Computed values

Ti6CN5 (R32) | DFT-PBEsol | average volume per atom 9.7 Å³/atom
CaIrRuSn2 (I-4m2) | DFT-PBEsol | average volume per atom 21.4 Å³/atom
Al4CS2O2 (Cmc21) | DFT-PBEsol | average volume per atom 16.3 Å³/atom
selenium(VI) oxide (SeO3) (R-3c) | DFT-PBEsol | average volume per atom 9.7 Å³/atom; vs measured: SeO3 (P-421c): volume 15.32 Å³/atom (diffraction)
ordered Ge0.5Sn0.5S0.75Se0.25 (R3m) | DFT-PBEsol | average volume per atom 22.1 Å³/atom
V6Mo (R-3), biaxially strained by +1.5% in the (0001) plane | MACE-MPA-0 (machine-learned potential) | average volume per atom 13.8 Å³/atom
ordered Mg0.25Hg0.5Zn0.25Te (R3m) | PET-OMAD-S (machine-learned potential) | average volume per atom 32.6 Å³/atom
Ag2HgSnSeS3 (Cm) | PET-OMAD-S+D3(BJ) (machine-learned potential) | average volume per atom 23.8 Å³/atom
MgZn5Se6 (P3m1) | PET-MAD-S 1.6 (machine-learned potential) | average volume per atom 23.3 Å³/atom
ZrRuCuZn (Pmmm) | DFT-r2SCAN | average volume per atom 15.0 Å³/atom
magnesium metastannate (MgSnO3) (P2_1/m), [010] axis strained uniaxially by -2.4% | DFT-HSE06 | average volume per atom 12.9 Å³/atom
KLi2VSe4 (I-42m) | DFT-r2SCAN | average volume per atom 25.9 Å³/atom
ordered In0.2Ga0.8P0.6As0.4 (Imm2) | DFT-PBEsol | average volume per atom 22.1 Å³/atom
FeCu3Si6N6 (P-31m) | PET-OMat-S (machine-learned potential) | average volume per atom 22.0 Å³/atom
FePd2Pt (P4/mmm) | HSE12 | average volume per atom 14.5 Å³/atom
ordered Sn0.0625Ge0.75Si0.1875 (P3m1), biaxially strained by +1.5% in the (0001) plane | GFN1-xTB (tight binding) | average volume per atom 24.8 Å³/atom
SrP (P-6m2) | OFR2 | average volume per atom 28.0 Å³/atom; vs measured: SrP (P-62m): volume 28.14 Å³/atom (diffraction)
MgY2Au (P4/mmm) | HISS | average volume per atom 25.2 Å³/atom
ZrTa2Rh9 (P-3m1) | HSE03 | average volume per atom 14.5 Å³/atom
YSc5WO12 (P1), biaxially strained by +1% in the (001) plane | PET-OMAD-S (machine-learned potential) | average volume per atom 11.7 Å³/atom
cadmium gallium oxide (CdGa2O4) (P-42m) | PET-OMAD-S (machine-learned potential) | average volume per atom 14.1 Å³/atom
BaCa2Br6 (P-31m) | DFT-r2SCAN | average volume per atom 37.0 Å³/atom
indium(III) phosphide (InP) (P4_2/mnm) | TPSS | average volume per atom 27.8 Å³/atom; vs measured: InP (F-43m): volume 25.41 Å³/atom (diffraction)
AlSi5Mo2Ru4 (I4/mmm) | DFT-r2SCAN | average volume per atom 12.9 Å³/atom